First-principles data

Compound & Case & Theory & Calculated band gap [eV] & lab value \\
\hline
tetragonal LiInO2 & biaxially strained by -1.2% in the (001) plane & HSE06@PBE & 3.03 & unstrained LiInO2 (tetragonal, I41/amd): band gap = 4.0 eV (powder, UV-vis diffuse reflectance) \\